Compound; Symmetry; Theory; Modulus of rigidity [GPa]; Young modulus [GPa]; experimental value
MgZn2-type KAu2; -; r2SCAN; 24; 64; -
fluorite hafnium dioxide; -; r2SCAN; 123; 321; "HfO2 (P21/c): shear modulus = 109.2 GPa (powder, sonic resonance at room temperature); HfO2 (monoclinic, P21/c): Young's modulus = 240 GPa (298 K)"
ZnNiPt2O6; Cmmm; r2SCAN+U; 73; 197; -
Al1 Li1 N8 Si3 W2; P63/mmc; r2SCAN; 86; 219; -
AgInS2; Pna21; r2SCAN+rVV10; 14; 38; -
sodium cuprate(III); P21/c; r2SCAN+U; 45; 112; -
Cu3 Ga4 La1 O12; Im-3; r2SCAN+U; 113; 288; -
SnTe; Pnma; r2SCAN+rVV10; 16; 39; SnTe (Fm-3m): shear modulus = 19.7 GPa (ultrasonic pulse echo), Young's modulus = 51.2 GPa (ultrasonic pulse echo)
Cu3 Se1 Ta1 Te3; R3m; r2SCAN; 24; 58; -
Br4 Cs1 Mo1; P21/c; r2SCAN; 5; 14; -
Li1 Os4 Pa2 Sn1; P4/mmm; r2SCAN; 43; 120; -
DyCdGa; P63mc; r2SCAN; 53; 129; -
Ag3CuZn4Ge2Si2Te12; P1; r2SCAN; 13; 35; -
Ge1 Hg1 Rb2 Te6 Zn2; C2/c; r2SCAN+rVV10; 7; 19; -
P1 S3 V5; Cm; r2SCAN; 86; 199; -
I1 In1 Sb2 Se4; C2/m; r2SCAN; 6; 16; -
3R-tungsten diselenide; -; r2SCAN+rVV10; 36; 88; WSe2 (P63/mmc): Young's modulus = 258.6 GPa (monolayer)
C6 Ge1 Hf1; P63mc; r2SCAN; 12; 31; -
Ca4 Cu3 H4 Ni1 O20 V4; P-1; r2SCAN; 27; 74; -
B2 Ba3 F1 Li1 O11 Ta2; Amm2; r2SCAN; 33; 90; -
Al2 F2 O4 Si1; P42/mnm; r2SCAN; 146; 360; Al2 F2 O4 Si1 (topaz, Pnma): Young's modulus = 300 GPa
Gd3Si3B; Imm2; r2SCAN; 74; 178; -
Ni2 Se4 Th1; I41/a; r2SCAN; 23; 63; -
BiMnSnO5; Pbam; r2SCAN+U; 56; 144; -